Computed values

According to LDA, a 2D sheet of tantalum(IV) sulfide (both in-plane lattice constants changed by +1.6%) has a softest optical mode frequency at q = 0 (negative if unstable) of 220.2 cm^-1.
According to PET-OMat-S+D3(BJ) (machine-learned potential), rock-salt BaTe (Fm-3m) has a V/N of 43 Å³/atom. When BaTe (Fm-3m) is measured, the volume is 42.62 Å³/atom (diffraction).
According to MACE-MPA-0 (machine-learned potential), Sn₂Cu₃Ni₃ (No. 38) (-0.75% isotropic strain within the (001) plane) has a V/N of 14 Å³/atom.
At the r2SCAN level, In₅P₂As₃ (No. 44) shows a calculated band gap of 0.4 eV. Experimentally, In5P2As3 (alloy, F-43m) has a band gap of 0.79 eV (film, 77 K, photoluminescence).